Calculated properties

Al9 Ba1 Fe1 Ni1 (P-6m2), neutral nickel interstitial (Ni_i), calculated in a cell of 24 atoms; PBEsol; largest shift of a host atom: 0.648 Å
Au1 Cu1 Sn2 (P3m1), lithium dopant on a copper site (LiCu) (site 3 of 3), 1/9 substitution; MACE-MPA-0 (machine-learned potential); substitution energy: -0.4 eV
Ti4TaNb2Al9 (Pmmm); MACE-MPA-0 (machine-learned potential); energy of formation: -0.4 eV per atom
Ca1 Mg1 (R-3m); PBE; volume: 33 Å³ per atom
fcc Co(001) slab, film thickness 5.2 Å; revPBE (remark: doubtful: it includes the strain energy of another functional's geometry); surface energy: 2.7 J/m² [measured: Co (Fm-3m): mean surface energy = 2.282 J/m² (high temperature, near melting point)]
Cl6 Cs2 Pb1 Sn1 (P4/mmm); PBEsol; energy of mixing from CsPbCl3 and CsSnCl3 in the Pm-3m structure: 1.179 meV/atom
Al5 Cu1 Mo2 (P4/mmm), neutral copper vacancy (VCu), calculated in a cell of 32 atoms; PBE; mean outward shift of the defect site's first shell of neighbours: -0.019 Å; largest shift of a host atom: 0.022 Å
Na1 O1 (P-62m), neutral sodium vacancy (VNa) (site 1 of 2), supercell of 36 atoms, under sodium-rich conditions; PBE; defect formation energy: 2.3 eV
Zn5S3SeTe (Imm2), (010) surface, 7.9 Å film; PBEsol; ionization potential: 5.2 eV
Cd1 H2 O2, fluorine dopant on an oxygen site (FO) in a sheet, 1/14 substitution; HSE06+D3(BJ); computed widest gap near the Fermi level: 3.561 eV; computed gap between filled and empty levels: 0.000 eV
Ni1 Se1 Te1(11-20) slab (P3m1), film thickness 9.3 Å; PBEsol; density of states within about 0.2 eV of the Fermi level: 0.514 states/eV per atom
WMoN2 (P63/mmc), neutral W vacancy, 32-atom cell, from the pure elements; r2SCAN (remark: doubtful: it includes the strain energy of another functional's geometry); defect formation energy: 0.4 eV
S3 Se1 Sr4 (Pm-3m); PBE; bulk modulus: 47 GPa
Al1 Co1 Ni1 Ru1(110) slab (F-43m), film thickness 8.1 Å; PBEsol; surface energy: 2.3 J/m²
Cr3 Fe4(100) slab (C2/m), film thickness 8.3 Å; PBEsol (remark: doubtful); work function: 3.8 eV
cubic Laves phase CaNi2, neutral nickel vacancy (VNi), supercell of 24 atoms, under calcium-rich conditions; PET-MAD-S 1.6 (machine-learned potential); defect formation energy: 1.3 eV
Ge1 S1 Se1 Sn1(11-20) slab (R3m), film thickness 8.0 Å; PBEsol; electron affinity: 4.0 eV
Al1 In1 N2 (P-4m2); PET-OMat-S+D3(BJ) (machine-learned potential); elastic Debye temperature: 539.4 K
Br6 Ir1 Ti1 (C2), nanosheet, layer count 1; r²SCAN+rVV10; largest spin moment on one atom: 0.896 μB
Ba1 Bi1 Ca2 N1 (P4/mmm); PBE+D4; bulk modulus: 47 GPa
S2 Te2 V1 W1 (P-6m2); LDA; density of states within about 0.4 eV of the Fermi level: 0.481 states/eV per atom; spin polarisation near the Fermi level: -15.06 %; largest spin moment on one atom: 0.529 μB
beta-Ge3N4 (P63/m), neutral N vacancy (site 2 of 2), 28-atom cell, Ge-rich; LDA (remark: doubtful: it includes the strain energy of another functional's geometry); defect formation energy: 2.7 eV
BaSrO2 (R-3m), (11-20) surface, 3.8 Å film; r2SCAN; ionization potential: 3.2 eV
CsCoCl3 (P63/mmc); LDA; largest spin moment on one atom: 2.479 μB [measured: ordered moment = 3.11 μB (single crystal, for Co, neutron diffraction)]
Bi1 Cl6 Li1 (R-3); HSE06@PBE; computed widest gap near the Fermi level: 4.760 eV; computed gap between filled and empty levels: 1.754 eV
Nb1 S4 V1, nanosheet; PBEsol; density of states within about 0.4 eV of the Fermi level: 0.593 states/eV per atom; spin polarisation near the Fermi level: 16.65 %; largest spin moment on one atom: 0.792 μB
rutile GeO2(001) slab, film thickness 7.3 Å; PBEsol; electron affinity: 6.6 eV
Hf1 O6 Sr2 Ti1 (I4/m), neutral hafnium vacancy (VHf), 40-atom simulation cell, with respect to the elemental phases; SCAN (remark: doubtful: it includes the strain energy of another functional's geometry); defect formation energy: 17.4 eV
Ge2 Hf1 O8 Zr1 (I-4); HSE06@PBE; computed band gap: 6.1 eV
LiNbS3 (R3c); PBE; volume: 20 Å³ per atom
C1 La1 Li3 Se1(11-20) slab (P3m1), film thickness 8.1 Å; PBEsol; electron affinity: 2.2 eV
Pd4SeS7 (R3); PBE; density: 5.589 g/cm³; mean distance to the nearest neighbour: 2.233 Å; lattice constant a: 8.483 Å; lattice constant c: 10.43 Å; mean distance from Se to its 4 nearest neighbours: 2.486 Å; mean distance from S to its 4 nearest neighbours: 2.427 Å